compound, symmetry, system, method, remark, result, observed
pyrochlore Ti2La2O7, Fd-3m, -, DFT-r2SCAN, -, calculated direct gap Eg^dir 3.27 eV, Ti2La2O7 (P21): optical gap 4.0 eV
AuPdHf4, P4/mmm, -, DFT-r2SCAN, -, calculated band gap 0.0 eV, -
SbO2(OH)·H2O, Pc, -, r²SCAN+D4, -, net magnetization 0.0 μB per atom, -
BiAl15Sb8As8, C2, -, HSEsol, -, cell volume per atom 26 Å³ per atom, -
Hf2TiO6, P21/c, -, DFT-r2SCAN, -, cell volume per atom 11 Å³ per atom, -
Ag7ZnGa7MoTe4S12, P1, -, DFT-r2SCAN, -, calculated band gap 0.8 eV, -
Ga13Fr3As10, Pm-3, non-spin-polarized, r²SCAN+rVV10, -, cell volume per atom 24 Å³ per atom, -
AlZnPSe, R3m, -, HSE06+D3, -, net magnetization 0.0 μB per atom, -
NiMg3O4, P4/m, -, r²SCAN+U, -, heat of formation -2.3 eV/atom, -
SnRaO3, P63/mmc, "ion: Cu, by: interstitial, directions: 1", "r²SCAN (on a learned potential's structures, which DFT didn't relax again where its forces were small, with any size correction from that potential's own relaxations)", -, migration energy Em of Cu_i along the easiest route 3.34 eV, -
ilmenite-type BiNaO3, -, -, DFT-r2SCAN, -, heat of formation -1.3 eV/atom, -
Ir24Y8B5, Pm-3m, -, DFT-r2SCAN, -, cell volume per atom 15 Å³ per atom, -
AuSb3I12Br8Cl24, P-1, -, rev-vdW-DF2, -, ρ_calc 3.80 g/cm^3; formation energy ΔEcp relative to the most competing phases 30 meV atom⁻¹, -
Al3SbTe3, R3m, -, r²SCAN+rVV10, -, cell volume per atom 31 Å³ per atom, -
Rh3SrO6, C2/m, face: (1 5 0), "r²SCAN, with faces that a learned potential relaxed and DFT didn't", -, formation energy of a 5 nm nanoparticle from MLIP-relaxed slabs (no DFT relaxation) -1.252 eV/atom, -
CdK6As2Se, R-3m, -, r²SCAN+rVV10, -, net magnetization 0.0 μB per atom, -
PtP4F12, I-43m, -, HSE06+D3, -, calculated direct gap Eg^dir 6.43 eV; calculated band gap with SOC 6.35 eV; ρ_calc 3.29 g/cm^3; formation energy ΔEcp relative to the most competing phases 46 meV atom⁻¹, -
Ga2V2Ti4Ge4C3, Cmc21, (010)-oriented surface, DFT-r2SCAN, -, E_vac − EF 4.1 eV, -
RuBaP2O7, P21/c, -, DFT-HSE06, -, calculated direct gap Eg^dir 3.78 eV, -
Ag2NiY2, I4/mmm, "(001)-oriented surface, sites: 2", "RPA, on RPBE's structures", -, ΔE_ads of CO at the RPA level -0.21 eV; RPA relative adsorption energy Ead(H) − Ead(CO) 0.18 eV, -
gamma-Cu3SbS3, -, -, DFT-r2SCAN, -, cell volume per atom 19 Å³ per atom, Cu3SbS3 (I-43m): volume 19.51 Å³/atom (diffraction)
AlRuReSi2, Cmcm, H interstitial (H_i), DFT-r2SCAN, may include the filling of a band, interstitial hydrogen binding energy -1.40 eV, -
InScTe3, Pnma, H interstitial (H_i), "r²SCAN, against HSE06's band edges", -, "donor energy level below the bottom of the conduction band 0.84 eV; acceptor ionization energy ΔEA from the valence band edge 0.83 eV; depth of the defect's deepest level from the nearer band edge 0.83 eV; ΔE_form(H_i, q = +1) at the VBM 1.04 eV", -
BeCaI4, P21/c, (10-3)-oriented surface, r²SCAN+rVV10, -, E_surf 0.2 J/m^2, -